Computed values

With DFT (r2SCAN), we obtain for Al₇PAs₆ [R3m] a cell volume per atom of 23 Å³/atom.
Calculations on Li₃Ag₃In₂Al₄Se₁₂ [I-4] with hybrid DFT (HSE06) yield a cell volume per atom of 25 Å³/atom.
Calculations on Ba₂Ir₂Zn [R-3m] with DFT (r2SCAN) yield a cell volume per atom of 33 Å³/atom.
With MACE-MPA-0 (machine-learned potential), we obtain for PbTi₄O₉ [C2] a cell volume per atom of 14 Å³/atom.
With LAK, we obtain for TaZnAl₂ [I-4m2] a cell volume per atom of 16 Å³/atom.
With DFT (PBEsol), we obtain for LaAu₂Zn₂ [I4/mmm] (+1.5% uniaxial deformation along [001]) a cell volume per atom of 20 Å³/atom.
Calculations on SrCaAuSb [F-43m] with N12 yield a cell volume per atom of 28 Å³/atom.
Calculations on scheelite scandium orthovanadate with PET-MAD-S 1.6 (machine-learned potential) yield a cell volume per atom of 10 Å³/atom. In experiments on ScVO4 (I41/amd), the volume is 11.79 Å³/atom (296 K, diffraction).